{"formula": "Lu2NbVO8", "sg": "I-4", "xc": "SevenNet-0 (machine-learned potential)", "bulk modulus B [GPa]": 144}
{"formula": "body-centered cubic W", "xc": "GGA-PBE", "bulk modulus B [GPa]": 308, "expt.": "bulk modulus = 308 GPa (bcc, earlier compression experiment)"}
{"formula": "orthorhombic Ga₄PAsSb₂", "sg": "#40", "xc": "MACE-MPA-0 (machine-learned potential)", "bulk modulus B [GPa]": 56}
{"formula": "orthorhombic HAlO₂", "sg": "#31", "xc": "PBE+D3(BJ)", "bulk modulus B [GPa]": 168, "expt.": "bulk modulus = 162.9 GPa (single crystal, Brillouin scattering)"}
{"formula": "cubic Ba₂PbSnO₆", "sg": "#225", "xc": "MACE-MPA-0 (machine-learned potential)", "bulk modulus B [GPa]": 120}
{"formula": "tetragonal LuZnAlC₂", "sg": "#115", "xc": "PET-OMAD-S (machine-learned potential)", "bulk modulus B [GPa]": 134}
{"formula": "trigonal Ga₂Al₄SbAs₅", "sg": "#156", "xc": "PET-OMat-S (machine-learned potential)", "bulk modulus B [GPa]": 60}
{"formula": "rhombohedral ScGa₂AlO₆", "sg": "#146", "xc": "SevenNet-l3i5+D3(BJ) (machine-learned potential)", "bulk modulus B [GPa]": 200}
{"formula": "monoclinic Cd₆Se₃TeS₂", "sg": "#3", "xc": "PET-OMat-S (machine-learned potential)", "bulk modulus B [GPa]": 48}
{"formula": "trigonal NiCl₂", "sg": "#164", "xc": "vdW-DF-cx", "bulk modulus B [GPa]": 32, "expt.": "NiCl2 (R-3m): bulk modulus = 25.3 GPa"}
{"formula": "rhombohedral Re₂Co₄TlGa", "sg": "#166", "xc": "PET-OMat-S (machine-learned potential)", "remark": "not the ground state", "bulk modulus B [GPa]": 172}
{"formula": "CsCl-type NiAl", "xc": "GGA-PBE", "bulk modulus B [GPa]": 157, "expt.": "bulk modulus = 166 GPa"}